Bi2O2Te (space group I4/mmm) was studied in OFR2, where its volume equals 19.9 Å3/atom. Within TASK, L21 TaCo2Al (-0.75% biaxial strain in the (001) plane) is found to have an electronic density of states near the Fermi level (within about 0.2 eV) of 0.192 states/eV per atom, an avg. Fermi velocity v_F of 5.159 10⁵ m/s, a spin polarisation in the vicinity of the Fermi level of 99.77 % and a highest spin magnetic moment among all atomic sites of 1.243 μ_B. In the lab, unstrained TaCo2Al (Fm-3m) shows an ordered moment of 0.75 μB (for Co). Within DFT-HSE06, Al2TeSe4 (space group I4/m) (-3% uniaxial strain along [110]) is found to have a calculated minimum direct band gap of 2.617 eV. Within DFT-PBEsol, V3Mo5 (space group Im-3m) (remark: without LO-TO splitting) is found to have a highest Γ-point phonon frequency of 298 cm-1. GaAl2BSb4 (space group Amm2) was studied in PET-OMAD-S (machine-learned potential), where its K_0 equals 57 GPa. Within DFT-r2SCAN, ZrAgAl2 (space group P4/mmm) is found to have a bulk resistivity × MFP, basal plane of 19.44 10⁻¹⁶ Ω m² and a (ρλ)_c of 10.85 10⁻¹⁶ Ω m². CsRbNaAlH6 (space group F-43m) was studied in SCAN, where its volume equals 14.8 Å3/atom. Fe3Ge (space group Fm-3m) was studied in PBEsol+SOC, where its magnetic moment equals 1.41 Bohr magnetons per atom. When it is measured, the saturation moment per atom is 1.323 μB (saturation magnetisation). Within DFT-r2SCAN, palmierite (K2PbS2O8) is found to have a volume of 14.0 Å3/atom. In the lab, it shows a volume of 14.00 Å³/atom (diffraction). ZrS2 (space group C2/m) was studied in DFT-r2SCAN, where its frequency of the lowest Γ-point optical mode (negative values denote imaginary frequencies) equals 70.91 cm-1, its average κ_L at 300 K equals 3.399 W/(m K) and its direction-averaged lattice contribution to the thermal conductivity at 300 K with every element isotopically pure equals 3.420 W/(m K). As measured, ZrS2 (P-3m1) has a thermal conductivity of 2.22 W/(m K). Within DFT-HSE06, NbPd2Al (space group P4/mmm) (at 2 GPa) is found to have an electronic density of states near the Fermi level (within about 0.2 eV) of 0.480 states/eV per atom and an avg. Fermi velocity v_F of 5.656 10⁵ m/s. Within DFT-HSE06, LaYCu2 (space group P4/mmm) (remark: doubtful: it includes the strain energy of another functional's geometry) is found to have a heat of formation of -0.19 eV per atom. Ag3Au3O4 (space group R-3m) was studied in DFT (LDA), where its electronic density of states near the Fermi level (within about 0.4 eV) equals 0.471 states/eV per atom and its ΔH_mix relative to Au3O2 (R-3m) and Ag3O2 (R-3m) equals -1.833 meV per atom. NbTiMo2 (space group Imm2) was studied in DFT-r2SCAN, where its electronic density of states near the Fermi level (within about 0.2 eV) equals 0.841 states/eV per atom, its avg. Fermi velocity v_F equals 4.253 10⁵ m/s, its unscreened plasma energy averaged over polarisation directions equals 5.797 eV and its direction-averaged ρλ equals 8.272 10⁻¹⁶ Ω m². ScAu4 (space group I4/m) (+2.4% uniaxial strain along [110], other dimensions held) was studied in DFT-r2SCAN, where its electronic density of states near the Fermi level (within about 0.2 eV) equals 0.284 states/eV per atom, its energy relative to the unstrained structure equals 5.711 meV per atom and its axial stress under uniaxial loading (tensile positive) equals 4.168 GPa. ordered Hf0.5Zr0.5Se1.5Te0.5 (space group P3m1) (-0.75% uniaxial strain along [1-100]) was studied in DFT-PBEsol, where its electronic density of states near the Fermi level (within about 0.2 eV) equals 0.197 states/eV per atom. Within DFT-HSE06, ZnGePAs (space group R3m) is found to have a volume of 21.7 Å3/atom. Within MACE-MPA-0 (machine-learned potential), YBiO4 (space group I41/amd) (remark: doubtful: the cell is unstable against strain in DFT) is found to have a K_0 of 98 GPa. Within DFT-PBEsol, K4HgSb2 (space group R-3m) is found to have a CBM effective mass of 0.24 m_e. Within DFT-PBEsol, Ba2BO3Br (space group P321) is found to have a highest phonon frequency at q = 0 for the cell used in the calculation of 1207 cm-1, a second-order elastic constant C11 of -23.80 GPa, a second-order elastic constant C12 of 97.80 GPa, a second-order elastic constant C13 of 9.93 GPa, a second-order elastic constant C33 of 26.13 GPa and a second-order elastic constant C44 of 3.48 GPa. normal spinel MgAl2O4 (+2% uniaxial strain along [110], other dimensions held) was studied in DFT-PBEsol, where its frequency of the lowest Γ-point optical mode (negative values denote imaginary frequencies) equals 249.9 cm-1, its direction-averaged optical dielectric constant equals 3.136 and its n_∞ (orientational average) equals 1.771. When unstrained MgAl2O4 (Fd-3m) is measured, the electronic permittivity is 3 (from n squared). When unstrained MgAl2O4 (spinel, Fd-3m) is measured, the refractive index is 1.723 (at 589 nm). FeSnF6 (space group R-3) was studied in MS-PBEl, where its highest spin magnetic moment among all atomic sites equals 3.737 μ_B. ZnSe (space group Fm-3m) was studied in PET-OMAD-S (machine-learned potential), where its E − E_WZ equals 254.3 meV per atom. Within DFT-HSE06, YCo2Zn (space group R3m) is found to have a magnetic moment of 0.76 Bohr magnetons per atom.